{"formula": "RbBe2BO3F2", "sg": "R32", "case": "-3.6% biaxial strain in the (0001) plane, other dimensions held", "xc": "DFT-PBEsol", "reciprocal of the direction-averaged inverse hole effective mass [m_e]": 1.675, "E(ε) − E(0) [meV per atom]": 31.83, "mean in-plane stress (negative in compression) [GPa]": -11.67}
{"formula": "YGaSc2Al2N6", "sg": "C2, No. 5", "case": "at a pressure of 2 GPa", "xc": "DFT-PBEsol", "reciprocal of the direction-averaged inverse hole effective mass [m_e]": 0.465}
{"formula": "GaB4N5", "sg": "R3m, No. 160", "case": "+2% (10-10) biaxial strain", "xc": "DFT-r2SCAN", "reciprocal of the direction-averaged inverse hole effective mass [m_e]": 0.867, "E(ε) − E(0) [meV per atom]": 13.18, "mean in-plane stress (negative in compression) [GPa]": 15.27}
{"formula": "sodium palladium carbide (Na2PdC2)", "sg": "P-3m1, No. 164", "xc": "DFT-PBEsol", "remark": "doubtful", "reciprocal of the direction-averaged inverse hole effective mass [m_e]": 0.743}
{"formula": "GeSiC2", "sg": "P-4m2", "case": "-2.25% biaxial strain in the (001) plane", "xc": "DFT-PBE", "reciprocal of the direction-averaged inverse hole effective mass [m_e]": 0.414, "E(ε) − E(0) [meV per atom]": 14.25, "mean in-plane stress (negative in compression) [GPa]": -9.302}
{"formula": "Pb2AlTaO6", "sg": "P4/mmm", "case": "-0.5% biaxial strain in the (001) plane", "xc": "DFT-PBE", "reciprocal of the direction-averaged inverse hole effective mass [m_e]": 0.517, "E(ε) − E(0) [meV per atom]": 0.772, "mean in-plane stress (negative in compression) [GPa]": -1.735}
{"formula": "GeSi2O6", "sg": "C2, No. 5", "xc": "DFT-PBEsol", "remark": "doubtful", "reciprocal of the direction-averaged inverse hole effective mass [m_e]": 3.354}
{"formula": "Sb2Te2S", "sg": "R3m, No. 160", "xc": "RPBE+D3", "reciprocal of the direction-averaged inverse hole effective mass [m_e]": 0.218}
{"formula": "WZ InP", "xc": "mBJ", "reciprocal of the direction-averaged inverse hole effective mass [m_e]": 0.300, "experiment": "InP (P63mc): hole mass = 0.25 m_e (nanostructure, in the basal plane, magneto-photoluminescence up to 29 T)"}
{"formula": "ZnIn2Se4", "sg": "Ama2", "xc": "PBE+D3", "reciprocal of the direction-averaged inverse hole effective mass [m_e]": 0.461}
{"formula": "indium aluminum sulfide (InAlS3)", "sg": "R-3c, No. 167", "xc": "mBJ", "reciprocal of the direction-averaged inverse hole effective mass [m_e]": 0.502}
{"formula": "Ge3Sn2SiN8", "sg": "Pm, No. 6", "xc": "DFT-PBEsol", "remark": "doubtful", "reciprocal of the direction-averaged inverse hole effective mass [m_e]": 3.637}
{"formula": "magnesium zinc chloride (MgZnCl4)", "sg": "C2/m, No. 12", "case": "+3.6% (100) biaxial strain", "xc": "PBE+D3(BJ)", "remark": "doubtful", "reciprocal of the direction-averaged inverse hole effective mass [m_e]": 1.191}
{"formula": "orthorhombic tridymite (SiO2)", "sg": "C2221, No. 20", "case": "-1% (001) biaxial strain", "xc": "DFT-PBE", "remark": "doubtful", "reciprocal of the direction-averaged inverse hole effective mass [m_e]": 2.410}
{"formula": "PbSrHfSnO6", "sg": "P4/mmm, No. 123", "xc": "vdW-DF-C09", "reciprocal of the direction-averaged inverse hole effective mass [m_e]": 1.473}
{"formula": "Ge3Si3N8", "sg": "R3", "case": "+1% biaxial strain in the (0001) plane", "xc": "PBE+D3(BJ)", "remark": "doubtful", "reciprocal of the direction-averaged inverse hole effective mass [m_e]": 1.429}
{"formula": "BaHfO2S", "sg": "P4/mmm", "case": "on the lattice of PbHfO2S", "xc": "DFT-r2SCAN", "remark": "doubtful", "reciprocal of the direction-averaged inverse hole effective mass [m_e]": 1.552}
{"formula": "sodium lithium tantalum oxide (NaLiTa2O6)", "sg": "Pmm2, No. 25", "xc": "DFT-PBEsol", "remark": "doubtful", "reciprocal of the direction-averaged inverse hole effective mass [m_e]": 1.692}
{"formula": "aluminum gallium arsenide (Al3GaAs4)", "sg": "R3m, No. 160", "xc": "DFT-PBE", "reciprocal of the direction-averaged inverse hole effective mass [m_e]": 0.176}
{"formula": "cubic BaSnO3", "sg": "Pm-3m", "xc": "DFT-PBE", "remark": "doubtful", "reciprocal of the direction-averaged inverse hole effective mass [m_e]": 0.965}
{"formula": "indium gallium phosphide (In4GaP5)", "sg": "Imm2, No. 44", "case": "[001] axis strained uniaxially by -1.2%", "xc": "DFT-PBEsol", "reciprocal of the direction-averaged inverse hole effective mass [m_e]": 0.143, "E(ε) − E(0) [meV per atom]": 0.696, "uniaxial stress (tension positive) [GPa]": -0.734}
{"formula": "cubic perovskite BaTiO3", "case": "shear strain of +5.4% between the [110] and [001] directions", "xc": "DFT-PBE", "remark": "doubtful", "reciprocal of the direction-averaged inverse hole effective mass [m_e]": 1.254}
{"formula": "cubic CaHfO3", "case": "at a pressure of 8 GPa", "xc": "rVV10", "remark": "doubtful", "reciprocal of the direction-averaged inverse hole effective mass [m_e]": 1.221}
{"formula": "zinc tin oxide (ZnSnO2)", "sg": "P4mm, No. 99", "xc": "LDA (VWN)", "remark": "doubtful", "reciprocal of the direction-averaged inverse hole effective mass [m_e]": 1.610}